Calculated properties

Q: What does PET-MAD-S 1.6+D3(BJ) (machine-learned potential) give for FrLiCdTeSe (space group C2221)?
A: The volume per atom is 32 Å3/atom.

Task: estimate the HSE06 result for KIF2 (space group P63/mmc) (+1.5% biaxial strain in the (10-10) plane).
Answer: volume per atom 27 Å3/atom

Measurements on TiPd (Pm-3m) find a volume of 16.08 Å³/atom (diffraction).
Task: estimate the r²SCAN result for B19 TiPd (space group Pmma).
Answer: volume per atom 15 Å3/atom

Measurements on NaO3 (Imm2) find a volume of 13.33 Å³/atom (diffraction).
Task: estimate the HSE06 result for NaO₃ (space group P2₁) (remark: doubtful: it relaxed to a cell whose proportions differ from the given one's by over 8%).
Answer: volume per atom 14 Å3/atom

Task: estimate the r²SCAN result for ZrCu2Sn (space group Fm-3m).
Answer: volume per atom 16 Å3/atom

Task: estimate the LDA result for Ga4PAs3 (space group Pm).
Answer: volume per atom 21 Å3/atom

Q: What does AM05 give for Ag₃Cd₂ (space group Immm) (under uniaxial strain of -1.5% in the [001] direction)?
A: The volume per atom is 18 Å3/atom.

When CuInS2 (I-42d) is measured, the volume is 21.20 Å³/atom (diffraction).
Q: What does r²SCAN give for CuInS2 (space group P3m1)?
A: The volume per atom is 21 Å3/atom.

Q: What does PET-OMAD-S+D3(BJ) (machine-learned potential) give for As₄In₅Sb (space group I-4m2) (under uniaxial strain of +1.6% in the [001] direction)?
A: The volume per atom is 29 Å3/atom.

Q: What does PET-OMAD-S (machine-learned potential) give for Cd₂HgSe₃ (space group Cmc2₁)?
A: The volume per atom is 28 Å3/atom.

Task: estimate the BEEF-vdW result for CuHfPdSi₂ (space group I-4m2).
Answer: volume per atom 15 Å3/atom

In the lab, Ag2ZnSiO4 (Pc) shows a volume of 12.98 Å³/atom (diffraction).
Q: What does PBEsol give for Ag2ZnSiO4 (space group I-4)?
A: The volume per atom is 13 Å3/atom.

Q: What does r²SCAN give for AsGa₂InN₂ (space group Imm2) (-0.75% equibiaxial strain in (001))?
A: The volume per atom is 16 Å3/atom.

Task: estimate the HSE06 result for CdO₆SnTe (space group P312).
Answer: volume per atom 13 Å3/atom

Measurements on Ga2O4Sr (P21/c) find a volume of 14.42 Å³/atom (diffraction).
Q: What does SevenNet-0+D3(BJ) (machine-learned potential) give for Ga₂O₄Sr (space group P2₁)?
A: The volume per atom is 15 Å3/atom.

Q: What does r²SCAN give for Al₇Ba₂Si (space group P-4m2)?
A: The volume per atom is 23 Å3/atom.

Task: estimate the rev-vdW-DF2 result for Hf2S3 (space group R-3m).
Answer: volume per atom 20 Å3/atom

Task: estimate the r²SCAN result for Pb4SnTe5 (space group C2/m).
Answer: volume per atom 34 Å3/atom

Q: What does PBEsol give for Ba₄GeO₈Si (space group Pmn2₁) (under an applied pressure of 16 GPa)?
A: The volume per atom is 14 Å3/atom.

Task: estimate the HISS result for Be₂STe₃Zn₂ (space group Pmm2).
Answer: volume per atom 23 Å3/atom

Task: estimate the MACE-MPA-0+D3(BJ) (machine-learned potential) result for ZnCdOS (space group Cc).
Answer: volume per atom 18 Å3/atom

Q: What does MS-PBEl give for CrMn₃Mo₂ (space group R-3m) (+0.5% equibiaxial strain in (0001))?
A: The volume per atom is 12 Å3/atom.

Q: What does PBEsol give for Co₂Ge₂Lu (space group I4/mmm) (under uniaxial strain of +1.5% in the [001] direction)?
A: The volume per atom is 15 Å3/atom.

Q: What does r²SCAN give for Y2Sc2InN5 (space group R3m)?
A: The volume per atom is 13 Å3/atom.

Q: What does r²SCAN give for BaC₂N₂Se₂ (space group C2/c)?
A: The volume per atom is 24 Å3/atom.

Task: estimate the SevenNet-0 (machine-learned potential) result for Lu5In (space group P4/mmm).
Answer: volume per atom 28 Å3/atom

As measured, O5SiSr3 (P4/ncc) has a volume of 14.45 Å³/atom (diffraction).
Q: What does HSE06 give for O₅SiSr₃ (space group P-43m)?
A: The volume per atom is 16 Å3/atom.

Q: What does PBEsol give for FrHgLiS₂ (space group I-4m2)?
A: The volume per atom is 25 Å3/atom.

Q: What does MS-B86bl give for Co₃NiSi₈ (space group Pm-3m)?
A: The volume per atom is 13 Å3/atom.

Experimentally, BaHgO2 (P6322) has a volume of 20.59 Å³/atom (diffraction).
Task: estimate the r²SCAN result for BaHgO₂ (space group P6₃/mmc).
Answer: volume per atom 24 Å3/atom

Task: estimate the HISS+SOC result for HfIn₄Ta (space group P4/mmm) (-2% equibiaxial strain in (001)).
Answer: volume per atom 21 Å3/atom

Measurements on F6KP (Pa-3) find a volume of 14.32 Å³/atom (diffraction).
Q: What does PET-MAD-S 1.6 (machine-learned potential) give for F₆KP (space group Fm-3m)?
A: The volume per atom is 19 Å3/atom.